compound & symmetry & theory & result & measured \\
\hline
vaterite-type GdBO₃ & C2/c, no. 15 & r2SCAN meta-GGA & G-modulus 95 GPa; tensile modulus 241 GPa & - \\
calcium rhodium germanide Ca₃Rh₄Ge₄ & I-43m, no. 217 & r2SCAN meta-GGA & formation enthalpy -0.83 eV/atom & - \\
orthorhombic Ca2Si & Pnma & r2SCAN+rVV10 & formation enthalpy -0.56 eV/atom & formation enthalpy -168 kJ/mol (powder, 298 K, Knudsen effusion mass spectrometry and microbalance) \\
indium aluminum telluride InAlTe₃ & Cc, no. 9 & HSEsol & computed band gap 1.60 eV & - \\